DFT results

[full matrix elements in PBEsol, on HSE06's bands] Al2Mg2Se4S (P-3m1): hole mobility μh (full matrix elements) = 26 cm²/Vs
[r²SCAN] Th3B2C3 (P2/m): theoretical energy gap = 0.0 eV
[r2SCAN+rVV10] Ta3VSe6 (P6322): volume per atom = 20 Å^3/atom
[anisotropic Eliashberg theory in PBEsol] CaBe2Ge2-type Ni2SmAs2: anisotropic Eliashberg Tc = 0.5 K
[Boltzmann equation in r2SCAN] AlCdSbTe (Pmn21), temperature: 300: κl,avg at T = 300 K (r²SCAN) = 5.56 W/m·K, 300 K lattice thermal conductivity (LTC) in the lowest-κ direction from r2SCAN Boltzmann transport calculations = 4.32 W/m·K, ratio of κL in the most conductive direction to that in the least conductive at 300 K (Boltzmann transport, r²SCAN) = 1.60, mean relative phonon linewidth at 300 K (BTE, r2SCAN) = 1.04 %, ratio of coherence conductivity κc to total lattice thermal conductivity κL at 300 K (BTE with the r2SCAN functional) = 0.76 %
[r2SCAN+U] NiMg3O4 (I4/mmm): total magnetic moment per atom = 0.0 μB/atom
[Meep, on r2SCAN] Sb2Te3 (R-3m), gap: HSE06, wavelength: 193, period: 100, width: 30, height: 150: extinction ratio of the wire-grid polariser at a wavelength of 193 nm = 18.3 dB, transmittance of the wire-grid polariser at a wavelength of 193 nm = 27 %
[r²SCAN] GaSr4ON3 (Pbca): bulk modulus = 70 GPa
[r²SCAN] TaRuSr2O6 (101) surface (P4/mmm): specific surface energy = 1.2 J/m²
[r2SCAN+U] SrMnGe2O6 (C2/c): bulk modulus = 102 GPa
[HSE] Mg3BN3 (P63cm): formation enthalpy = -0.9 eV atom⁻¹
[r²SCAN] FeCo2 (I4/mmm): mass per unit volume = 8.57 g/cm^3, energy relative to the most stable decomposition products = 6 meV atom⁻¹, E_coh = 4.83 eV atom⁻¹, Fermi-level density of states = 0.61 per eV per atom
[r²SCAN] Ta3HfC4 (R-3m): volume per atom = 11 Å^3/atom
[the Boltzmann equation for a metal (on r2SCAN's electron-phonon coupling, with PBEsol's spin-orbit correction)] rock-salt TaC: electron λ_mfp (300 K, r2SCAN, any SOC correction applied) = 3.6 nm, intrinsic (phonon-limited) resistivity ρe-ph at T = 300 K (r²SCAN plus SOC correction, if any) = 19.99 μΩ cm, ρ(300 K) for 8 nm × 8 nm wire (r2SCAN, SOC-corrected where applicable) = 24.6 μΩ cm, Drude relaxation time at 300 K = 3.47 fs, ρ_max/ρ_min over directions (r2SCAN, SOC-corrected where applicable) = 1.00, lowest principal value of ρe-ph at 300 K from r2SCAN with any correction for spin-orbit interaction = 19.99 μΩ cm
[Boltzmann equation in r2SCAN+rVV10] AlReGe (I4mm): ratio of coherence conductivity κc to total lattice thermal conductivity κL at 300 K (BTE with the r2SCAN functional) = 0.22 %, ratio of κL in the most conductive direction to that in the least conductive at 300 K (Boltzmann transport, r²SCAN) = 1.18, 300 K lattice thermal conductivity (LTC) in the lowest-κ direction from r2SCAN Boltzmann transport calculations = 19.57 W/m·K, mean relative phonon linewidth at 300 K (BTE, r2SCAN) = 0.56 %, average lattice thermal conductivity at 300 K from the Boltzmann transport equation with r2SCAN = 21.88 W/m·K, mean phonon thermal conductivity κph at 300 K and 20 nm grain size calculated using r2SCAN with van der Waals corrections = 6.466 W/m·K
[r²SCAN] CuY4S3 (201) surface (Cmmm): work function = 2.9 eV
[r2SCAN+U] Mg14CuSrO16 (Pmmm): bulk modulus = 156 GPa
[r2SCAN+U] Mn3Ni2O8 (R-3m): formation enthalpy = -1.6 eV atom⁻¹
[r2SCAN+U] Cr2P3O11 (C2/c): bulk modulus = 91 GPa
[HSE06+D3] ThOSe (P4/nmm): formation enthalpy = -3.2 eV atom⁻¹
[r2SCAN+rVV10] CaB2C6 (P6/mmm): formation enthalpy = -0.2 eV atom⁻¹
[r²SCAN] Mo2EuKO8 (P-1): formation enthalpy = -2.5 eV atom⁻¹
[r²SCAN] SnCdLi2S4 (Pmn21): ε∞ = 4.62
[an optimally tuned hybrid with spin-orbit coupling] AlHg2AgSe4 (I-42m): theoretical energy gap = 1.2 eV
[AMSET without the carriers' screening of phonons (r2SCAN's bands fitted to HSE06's, with spin-orbit coupling)] InMg2CuS4 (I-42m): μh (AMSET, 600 K) = 3 cm²/Vs, AMSET power factor S²σ at optimal hole doping at 600 K = 8.9 μW/(cm K²), Seebeck coefficient calculated with AMSET at 600 K and a hole concentration of 10¹⁹ cm⁻³ = 553 μV K⁻¹, dimensionless figure of merit at 600 K, optimized over hole concentration, for an assumed phonon thermal conductivity = 0.44, hole drift mobility along the second-best axis at T = 600 K from AMSET = 4 cm²/Vs, intrinsic hole–polar-phonon scattering rate at 600 K = 248.6 per ps
[r²SCAN] Pb3Au (Pm-3m): formation enthalpy = 0.1 eV atom⁻¹; vs experimental value: Pb3Au (I-42m): formation enthalpy = -6.399 kJ/mol (298 K, drop solution calorimetry in liquid lead)
[r²SCAN] rock-salt TiN (Fm-3m): modulus of rigidity = 202.3 GPa, E = 495 GPa; vs experimental value: shear modulus = 192 GPa (cubic), Young's modulus = 440 GPa
[r2SCAN+U] NiMgLa2O6 (10-14) surface (R-3), no spin: specific surface energy = 1.4 J/m²
[r²SCAN] TlSb (C2/m): mass per unit volume = 8.20 g/cm^3, energy relative to the most stable decomposition products = 25 meV atom⁻¹, E_coh = 2.32 eV atom⁻¹, Fermi-level density of states = 0.27 per eV per atom
[r²SCAN] A15 Nb3Te (210) surface: specific surface energy = 1.9 J/m²
[HSEsol] Ga2GeSe (I-42d): theoretical smallest direct gap = 1.23 eV, theoretical band gap with SOC = 1.12 eV, mass per unit volume = 5.20 g/cm^3, energy relative to the most stable decomposition products = 1 meV atom⁻¹
[r2SCAN, with independent particles] Al7Cu2Ca3 (R-3m): film k at 365 nm = 3.16, optical constant n of the film at a wavelength of 365 nm = 1.88